Computed values

Ca2Cd3Se4Te (Cm), +0.75% uniaxial strain along [100]
functional: CAM-B3LYP
computed smallest direct gap: 4.353 eV

orthorhombic AgCu2PS4 (Pmn21, no. 31)
functional: mBEEF
computed smallest direct gap: 1.862 eV

monoclinic Hg3NCl3 (Pm, no. 6)
functional: HSE
computed smallest direct gap: 1.687 eV

monoclinic Li5InO4 (C2/m, no. 12)
functional: LC-ωPBE
computed smallest direct gap: 9.183 eV

orthorhombic ordered Mg0.75Zn0.25O (Pmm2, no. 25), +3% isotropic strain within the (001) plane
functional: HSE
computed smallest direct gap: 4.330 eV

orthorhombic YTeBr (Pmmn, no. 59), -1% isotropic strain within the (001) plane
functional: HSE06+D3
computed smallest direct gap: 2.069 eV
elastic strain energy: 1.992 meV per atom
direction-averaged in-plane stress σip (positive for tension): -0.889 GPa

tetragonal ZnCN2 (I-42d, no. 122), uniaxial strain ε = -0.5% along [110]
functional: DD-r2SCANH
computed smallest direct gap: 6.541 eV

cubic Rb2ZrBr6 (Fm-3m, no. 225)
functional: HSE
computed smallest direct gap: 3.776 eV

tetragonal Cs2TiBr5I (I4mm, no. 107), (110) plane strained biaxially by +1%, remaining dimensions unchanged
functional: HSE
computed smallest direct gap: 2.417 eV

hexagonal CsZnAs (P-6m2, no. 187)
functional: HSE
computed smallest direct gap: 1.126 eV
hole effective mass (harmonic mean over directions): 0.201 m0
GH: 21.69 GPa
aggregate Young's modulus Y (VRH): 53.89 GPa
stiffness matrix element C11: 88.05 GPa
stiffness matrix element C12: 27.25 GPa

rhombohedral BaAl2TiO6 (R-3, no. 148)
functional: DD-r2SCANH
computed smallest direct gap: 6.665 eV

GeBi4Te7 (P-3m1), +1.5% shear strain between [1-100] and [0001]
functional: HSE
computed smallest direct gap: 0.947 eV
expt.: unstrained GeBi4Te7 (P-3m1): band gap 0.21 eV (electrical resistivity)

hexagonal Ca3SeC3 (P-6m2, no. 187), +1% isotropic strain within the (0001) plane
functional: HSE
computed smallest direct gap: 2.753 eV
elastic strain energy: 1.870 meV per atom
direction-averaged in-plane stress σip (positive for tension): 1.632 GPa

rhombohedral ZrSe2 (R-3m, no. 166), under an applied pressure of 4 GPa
functional: r2SCAN+D3(BJ)
remark: doubtful: the gap is so narrow that the bands may be crossed or inverted
computed smallest direct gap: 1.140 eV
expt.: ZrSe2 (P-3m1) at ambient pressure: smallest direct gap 1.61 eV

monoclinic ordered WAl0.5Ga0.5S4 (Cm, no. 8)
functional: HSE
computed smallest direct gap: 1.073 eV

4H-SnS2 (P63mc), +3% biaxial strain in the (0001) plane
functional: GW (G₀W₀@PBE)
computed smallest direct gap: 1.983 eV
expt.: unstrained SnS2 (CdI2 type (C6), P-3m1): smallest direct gap 2.88 eV (direct transition, optical absorption)

CdI2-type HfS2, +1.5% isotropic strain within the (0001) plane
functional: rev-vdW-DF2
computed smallest direct gap: 1.823 eV

orthorhombic CdSiO3 (Ibam, no. 72)
functional: RS-DDH
computed smallest direct gap: 5.899 eV
expt.: CdSiO3 (P21/c): band gap 5.1 eV (powder, 10 K, synchrotron UV-VUV luminescence excitation edge)

monoclinic TlCdFBr2 (P21/m, no. 11)
functional: r²SCAN
computed smallest direct gap: 3.727 eV

rhombohedral Zr3SeS5 (R3, no. 146), +1% isotropic strain within the (0001) plane
functional: DD-RSH-CAM
computed smallest direct gap: 2.348 eV

HfZrTiSe6 (P3m1)
functional: HSE06+D3(BJ)
computed smallest direct gap: 0.623 eV

cubic CsVN2 (Fd-3m, no. 227)
functional: N12-SX
computed smallest direct gap: 1.325 eV

MgCd2Zn3Se6 (P3m1)
functional: r²SCAN
computed smallest direct gap: 1.407 eV

monoclinic ordered LiIn0.5Ga0.5SeTe (C2, no. 5)
functional: HSE
computed smallest direct gap: 2.531 eV